Simulation summary

compound  space group  system  measured  functional  remark  average volume per atom [A^3/atom]
Al4Ba  I4/mmm  +4.5% equibiaxial strain in (001)  -  LDA  -  24
ordered In0.75Ga0.25N  Cm  -  -  PBEsol  -  14
W3Ti2NbN6  P3m1  5 GPa  -  MACE-MPA-0 (machine-learned potential)  -  10
ordered MnSi0.25Ge0.75  R3  -1.5% equibiaxial strain in (11-20)  -  PBE  -  13
hcp Sc  P6_3/mmc  -  volume = 24.97 Å³/atom (diffraction)  r2SCAN  -  25
VMoS4  P-6m2  -  -  optB88-vdW  -  18
PbHfBa2O6  P4/mmm  -  -  PBEsol  -  15
ordered Ge0.4Si0.6O2  C2  -  -  PBE  doubtful: it relaxed to a cell whose proportions differ from the given one's by over 8%  23
KAgH2S2  P-4m2  at 8 GPa  -  PBEsol  -  15
ordered CuIn0.5Al0.5Se2  P-3m1  -  -  PBEsol  -  24
wurtzite InSb  P63mc  -  InSb (F-43m): volume = 34.12 Å³/atom (diffraction)  PBE  -  36
NaB  P6_3/mmc  -  -  PBEsol  -  15
ordered Cd0.8Hg0.2Te  R3m  +0.8% equibiaxial strain in (0001)  -  PBEsol  -  35
TaSbO5  Pm  -4.5% equibiaxial strain in (001)  -  SevenNet-l3i5 (machine-learned potential)  -  13
ordered Sn1.5Ge0.5C  I-4m2  -  -  revPBE  -  21
Ge2SiC  P-6m2  -  -  r2SCAN+rVV10  -  21
ordered Sn0.5Ge0.4Si0.1  Cm  under uniaxial strain of +2% in the [010] direction  -  PET-OMat-S (machine-learned potential)  -  30
LuSiGeNbO8  I-4m2  2 GPa  -  PET-OMAD-S (machine-learned potential)  -  11
K3NbO8  I-42m  -  -  MACE-MPA-0 (machine-learned potential)  -  16
cubic TiBaO3  Pm-3m  -  volume = 12.87 Å³/atom (diffraction)  PBEsol  -  13
AlB3N3P  Pmm2  -  -  GFN1-xTB (tight binding)  -  12
InGaO3  Cm  -  InGaO3 (P63/mmc): volume = 11.42 Å³/atom (diffraction)  PBEsol  -  12
ordered InGa0.5Al0.5O3  R3  -  -  PBE  -  11
In6PAs3Sb2  Cm  -  -  LDA  -  24